At the PBEsol level, zinc tin nitride (R3m) shows an a-axis lattice constant of 3.383 Å and a c of 16.38 Å.
At the PBE+D3(BJ) level, Pt4S3Se5 (P3m1) shows an a-axis lattice constant of 3.700 Å and a c of 18.95 Å.
Experimentally, Ba2PdO3 (Immm) has a = 3.836, b = 4.08, c = 13.335 Å (powder X-ray diffraction, on the paper's own axes). At the PBE level, Ba2PdO3 (Immm) shows an a-axis lattice constant of 3.874 Å, a cell parameter along the b axis of 4.134 Å, a c of 13.37 Å, a calculated density of 6.655 g cm⁻³, an avg. NN distance r_NN of 2.269 Å and a minimum interatomic distance of 2.067 Å.
According to LDA, Pt10In2AsP (Pmmm) has an a-axis lattice constant of 3.960 Å, a cell parameter along the b axis of 6.986 Å and a c of 7.919 Å.
At the r²SCAN level, ordered Ga0.8Al0.2Sb (Cm) shows an a-axis lattice constant of 7.515 Å, a cell parameter along the b axis of 4.357 Å, a c of 17.87 Å, a calculated density of 5.243 g cm⁻³, an avg. NN distance r_NN of 2.655 Å and an average nearest-neighbor distance around Ga (CN = 4) of 2.658 Å.
According to PBEsol, ordered W0.5Mo0.5Si2 (C2/m) has an a-axis lattice constant of 8.447 Å, a cell parameter along the b axis of 3.196 Å, a c of 6.392 Å, a calculated density of 8.152 g cm⁻³, an avg. NN distance r_NN of 2.591 Å and a lattice angle β of the conventional cell of 112.2 deg.
According to PBE, TaMoN2 (P-3m1) has an a-axis lattice constant of 2.894 Å, a c of 5.786 Å, a calculated density of 12.07 g cm⁻³, an avg. NN distance r_NN of 2.207 Å and a minimum interatomic distance of 2.205 Å.
At the PBEsol level, Ru substituting for Co in skutterudite cobalt triphosphide (1 in 8) shows an a-axis lattice constant of 7.686 Å, a ⟨d_NN⟩ (dopant site, 6-fold coordination) of 2.288 Å and a relative change in mean atomic volume of 1.870 %.
According to PBEsol, InGaAl2N4 (I-4) has an a-axis lattice constant of 4.564 Å, a c of 9.056 Å, a calculated density of 5.186 g cm⁻³, an avg. NN distance r_NN of 1.934 Å and a minimum interatomic distance of 1.892 Å.
At the r²SCAN level, P substituting for B in LiRhB2 (P-6m2) (1 in 12) shows an a-axis lattice constant of 3.756 Å, a c of 3.307 Å, a ⟨d_NN⟩ (dopant site, 2-fold coordination) of 1.778 Å and a relative change in mean atomic volume of 4.183 %.
At the PBE+D3(BJ) level, I substituting for S (site 1 of 3) in hafnium trisulfide (P2_1/m) (under +1.5% of biaxial strain in the (001) plane, 4.17% I) shows an a-axis lattice constant of 5.121 Å, a cell parameter along the b axis of 3.626 Å, a c of 8.913 Å, an average distance from the impurity site to its closest neighbour of 2.725 Å and a relative change in mean atomic volume of 1.086 %.
At the PBE level, YLuO3 (R32) shows an a-axis lattice constant of 5.746 Å and a c of 15.11 Å.
At the PBEsol level, Ni substituting for Co (6-fold site) in tricobalt tetroxide (I4_1/amd) (1 in 12) shows an a-axis lattice constant of 5.648 Å, a c of 7.991 Å, a ⟨d_NN⟩ (dopant site, 6-fold coordination) of 1.946 Å and a relative change in mean atomic volume of 0.275 %.
According to rev-vdW-DF2, NbW2SnS8 (P-6m2) has an a-axis lattice constant of 3.312 Å and a c of 24.39 Å.
Experimentally, GaN (P63mc) has a = 3.189, c = 5.185 Å (hexagonal). According to PBEsol, hexagonal gallium(III) nitride has an a-axis lattice constant of 3.182 Å and a c of 5.184 Å.
Experiment gives CdF2 (Fm-3m) a = 5.389 Å (fluorite). According to PBE, cubic cadmium(II) fluoride has an a-axis lattice constant of 5.479 Å.